Calculated properties

crystal	space group	case	method	remark	calculated band-gap energy [eV]	lab value
Ni2HfTiO6	#146	-	PBEsol	-	0.8	-
Y2GeO5	C2/c	-	HSE06@PBE	-	5.9	-
Mg2LaSbO6	#148	-	WC	-	3.4	-
cubic LaAlO3	-	-	AM05	-	3.5	LaAlO3 (amorphous): band gap = 5.6 eV
cubic SrTiO3	Pm-3m	-	GW (G₀W₀@PBE)	doubtful: the step to a band edge, which was taken from another method's bands, may not hold here	3.2	band gap = 3.2 eV (cubic perovskite)
4H-SiC	-	+1% (10-10) biaxial strain, out-of-plane dimension fixed	PBE+D3(BJ)	-	2.1	unstrained SiC (4H, P63mc): band gap = 3.23 eV (indirect)
In8Se5S3	#156	-	PBEsol+D3(BJ)	-	0.2	-
h-BN	P63/mmc	+1% uniaxial strain along [11-20]	rev-vdW-DF2	-	3.5	unstrained BN (hexagonal, P63/mmc): band gap = 6.4 eV (approximate)
In6TeS5	-	isolated sheet, uniaxial ε = -0.75% along the shortest lattice translation	r²SCAN+rVV10	-	2.4	-
Ga2AlN3	#44	-	PBEsol	-	2.3	Ga2AlN3 (alloy, P63mc): band gap = 4.09 eV (film, photoluminescence peak)
Mn3Ni2AgP3	#38	-	RPBE	-	0.0	-
Li8GeO6	#148	-	HSE06	-	6.0	-